Calculated properties

Task: estimate the r²SCAN result for In2GaAlSb3As (P1, triclinic).
Answer: lattice parameter a 6.243 Å, unit-cell edge length b 6.246 Å, c-axis lattice parameter 7.598 Å, calculated density 5.262 g/cm3, mean NN distance 2.597 Å and shortest Al nearest-neighbour distance 2.483 Å

Task: estimate the r²SCAN+rVV10 result for WO2Cl2 (Pmc21) (-3% biaxial strain in the (100) plane).
Answer: lattice parameter a 8.044 Å, unit-cell edge length b 3.749 Å, c-axis lattice parameter 7.395 Å, calculated density 4.270 g/cm3, mean NN distance 1.980 Å and out-of-plane strain ε⊥ for the (100) orientation 0.811 %
Measurements on unstrained WO2Cl2 (orthorhombic) find a density of 4.67 g/cm³ (298 K).

Q: What does r²SCAN give for BaSrAg2S2Se (Cm, monoclinic) (at p = 3 GPa)?
A: The lattice parameter a is 14.48 Å, the unit-cell edge length b is 4.340 Å, the c-axis lattice parameter is 5.980 Å, the calculated density is 5.434 g/cm3, the mean NN distance is 2.661 Å and the shortest Se nearest-neighbour distance is 2.659 Å.

Task: estimate the r²SCAN result for Ti2PdAl3 (R-3m, rhombohedral).
Answer: lattice parameter a 5.203 Å, c-axis lattice parameter 12.10 Å, calculated density 4.971 g/cm3 and mean NN distance 2.650 Å

Task: estimate the r²SCAN result for Al2CO (R-3m) (+2.25% biaxial strain in the (10-10) plane).
Answer: lattice parameter a 3.054 Å, c-axis lattice parameter 29.87 Å, calculated density 3.331 g/cm3, mean NN distance 1.964 Å, shortest Al nearest-neighbour distance 1.931 Å and longest Al bond length in the first coordination shell 2.242 Å
When unstrained Al2CO (wurtzite type, P63mc) is measured, the density is 3.09 g/cm³ (X-ray density, x-ray diffraction).

Task: estimate the HSE06 result for Li3RhO4 (Cmmm) (+2% biaxial strain in the (010) plane).
Answer: lattice parameter a 6.036 Å, unit-cell edge length b 7.808 Å, c-axis lattice parameter 3.039 Å, calculated density 4.352 g/cm3, mean NN distance 1.930 Å and shortest Li nearest-neighbour distance 1.960 Å

Task: estimate the r²SCAN result for IrNiSi2 (Pmm2, orthorhombic).
Answer: lattice parameter a 2.912 Å, unit-cell edge length b 3.469 Å, c-axis lattice parameter 4.938 Å, calculated density 10.22 g/cm3 and mean NN distance 2.354 Å

Q: What does r²SCAN give for Ti3Al (P63/mmc, hexagonal)?
A: The lattice parameter a is 5.748 Å, the c-axis lattice parameter is 4.630 Å, the calculated density is 4.276 g/cm3, the mean NN distance is 2.817 Å and the shortest interatomic distance involving Al is 2.828 Å.
In the lab, it shows a = 5.77, c = 4.62 Å (DO19) and a density of 4.2 g/cm³.

Q: What does HSE06+D3 give for NO2 (Im-3, cubic) (remark: doubtful: two programs disagree under rVV10)?
A: The lattice parameter a is 7.834 Å.
Experimentally, it has a = 7.793 Å (single crystal, 140 K, single-crystal neutron diffraction).

Q: What does r²SCAN give for Rh10SnPb (C2/m, monoclinic) (+2% [100] uniaxial strain)?
A: The lattice parameter a is 7.941 Å, the unit-cell edge length b is 7.780 Å, the c-axis lattice parameter is 6.139 Å, the calculated density is 12.54 g/cm3, the mean NN distance is 2.696 Å and the shortest Rh nearest-neighbour distance is 2.651 Å.

Q: What does r²SCAN give for BaPt2As (I-42d, tetragonal) (at p = 1.5 GPa)?
A: The lattice parameter a is 5.183 Å, the c-axis lattice parameter is 16.14 Å, the calculated density is 9.227 g/cm3, the mean NN distance is 2.663 Å, the shortest As nearest-neighbour distance is 2.401 Å and the longest As bond length in the first coordination shell is 2.401 Å.

Q: What does r²SCAN give for Li2BaAsP (I4mm)?
A: The lattice parameter a is 4.496 Å, the calculated density is 4.074 g/cm3 and the mean NN distance is 2.694 Å.

Task: estimate the GGA-PBEsol result for Mg2CoSn (P63/mmc).
Answer: lattice parameter a 4.383 Å, c-axis lattice parameter 8.587 Å, calculated density 5.261 g/cm3 and mean NN distance 2.663 Å

Task: estimate the r²SCAN result for Cd4SSe3 (P3m1, trigonal).
Answer: lattice parameter a 4.295 Å, c-axis lattice parameter 14.01 Å, calculated density 5.333 g/cm3 and mean NN distance 2.612 Å

Q: What does r²SCAN give for Ir2PdGa3 (P4/mmm)?
A: The lattice parameter a is 2.914 Å, the c-axis lattice parameter is 9.974 Å, the calculated density is 13.73 g/cm3 and the mean NN distance is 2.631 Å.

Q: What does r²SCAN give for Cs2PdH4 (P42/mnm, tetragonal) (+2.4% [001] uniaxial strain)?
A: The lattice parameter a is 6.162 Å, the c-axis lattice parameter is 9.137 Å, the calculated density is 3.602 g/cm3, the mean NN distance is 2.076 Å, the shortest H nearest-neighbour distance is 1.648 Å and the longest H bond length in the first coordination shell is 1.650 Å.

Task: estimate the r²SCAN result for IrPdCuAl (F-43m, cubic).
Answer: lattice parameter a 5.974 Å, calculated density 12.12 g/cm3 and mean NN distance 2.587 Å

Task: estimate the r²SCAN result for GaAlPAs (R3m).
Answer: lattice parameter a 3.936 Å, c-axis lattice parameter 19.28 Å, calculated density 3.903 g/cm3, mean NN distance 2.388 Å, shortest As nearest-neighbour distance 2.425 Å and longest As bond length in the first coordination shell 2.453 Å

Q: What does r²SCAN give for V2NiCu (P4/mmm, tetragonal)?
A: The lattice parameter a is 2.504 Å, the c-axis lattice parameter is 7.614 Å, the calculated density is 7.794 g/cm3 and the mean NN distance is 2.504 Å.

Task: estimate the r²SCAN result for NaLiRaSnSe4 (I-4) (+1.2% uniaxial strain along [001]).
Answer: lattice parameter a 7.370 Å, c-axis lattice parameter 8.745 Å, calculated density 4.827 g/cm3, mean NN distance 2.708 Å, shortest Sn nearest-neighbour distance 2.536 Å and longest Sn bond length in the first coordination shell 2.536 Å

Q: What does GGA-PBEsol give for TbFe2B2 (I4/mmm, tetragonal)?
A: The lattice parameter a is 3.560 Å, the c-axis lattice parameter is 9.151 Å, the calculated density is 8.371 g/cm3 and the mean NN distance is 2.168 Å.
As measured, TbFe2B2 (I4/mmm) has a = 3.544, c = 9.473 Å (ThCr2Si2 type, 298 K).

Task: estimate the r²SCAN result for MgZn2S3 (P3m1) (+1% biaxial strain in the (0001) plane).
Answer: lattice parameter a 3.906 Å, c-axis lattice parameter 9.442 Å, calculated density 3.343 g/cm3, mean NN distance 2.355 Å, shortest Mg nearest-neighbour distance 2.410 Å and longest Mg bond length in the first coordination shell 2.450 Å

Q: What does r²SCAN give for In4NP3 (R3m) (+2% biaxial strain in the (0001) plane)?
A: The lattice parameter a is 4.102 Å, the c-axis lattice parameter is 39.09 Å, the calculated density is 4.951 g/cm3, the mean NN distance is 2.428 Å, the shortest P nearest-neighbour distance is 2.529 Å and the longest P bond length in the first coordination shell is 2.555 Å.

Q: What does r²SCAN+D3(BJ) give for Hf2SnS3Se3 (P3m1, trigonal)?
A: The lattice parameter a is 3.700 Å, the c-axis lattice parameter is 18.17 Å, the calculated density is 6.232 g/cm3 and the mean NN distance is 2.607 Å.

Task: estimate the r²SCAN result for AgCu2SbTe4 (I-42m, tetragonal) (at p = 6 GPa).
Answer: lattice parameter a 6.029 Å, c-axis lattice parameter 11.82 Å, calculated density 6.701 g/cm3, mean NN distance 2.542 Å, shortest Te nearest-neighbour distance 2.485 Å and longest Te bond length in the first coordination shell 2.747 Å

Task: estimate the r²SCAN result for LiSn2I5 (C2, monoclinic).
Answer: lattice parameter a 14.15 Å, unit-cell edge length b 6.347 Å, c-axis lattice parameter 9.989 Å, calculated density 4.545 g/cm3, mean NN distance 2.995 Å and angle between the a and c axes of the conventional cell 134.3 degrees

Q: What does r²SCAN give for SrCaYAgSe4 (P2/m)?
A: The lattice parameter a is 7.208 Å, the unit-cell edge length b is 4.209 Å, the c-axis lattice parameter is 7.360 Å, the calculated density is 5.048 g/cm3, the mean NN distance is 2.916 Å and the angle between the a and c axes of the conventional cell is 109.4 degrees.

Q: What does GGA-PBEsol give for BaCuSn (P63/mmc)?
A: The lattice parameter a is 4.469 Å, the c-axis lattice parameter is 10.03 Å, the calculated density is 6.116 g/cm3 and the mean NN distance is 2.920 Å.

Q: What does r²SCAN give for ZrGeO4 (Cmmm) (-1.5% biaxial strain in the (001) plane)?
A: The lattice parameter a is 6.425 Å, the unit-cell edge length b is 6.577 Å, the c-axis lattice parameter is 3.095 Å, the calculated density is 5.786 g/cm3, the mean NN distance is 1.922 Å and the shortest Zr nearest-neighbour distance is 2.062 Å.

Q: What does r²SCAN give for SrPtAl2Si (I4mm, tetragonal)?
A: The lattice parameter a is 4.229 Å, the c-axis lattice parameter is 10.98 Å, the calculated density is 6.170 g/cm3 and the mean NN distance is 2.635 Å.

Q: What does r²SCAN give for Si3C2 (Cm, monoclinic) (-0.8% isotropic strain within the (001) plane)?
A: The lattice parameter a is 17.83 Å, the unit-cell edge length b is 2.916 Å, the c-axis lattice parameter is 4.694 Å, the calculated density is 3.049 g/cm3, the mean NN distance is 1.847 Å and the shortest Si nearest-neighbour distance is 1.832 Å.

Q: What does HSE06 give for In2Ga2P3As (Fmm2, orthorhombic)?
A: The lattice parameter a is 8.075 Å, the unit-cell edge length b is 8.100 Å, the c-axis lattice parameter is 11.53 Å, the calculated density is 4.727 g/cm3, the mean NN distance is 2.440 Å and the mean separation ⟨d⟩ between indium and its 4 closest neighbors is 2.553 Å.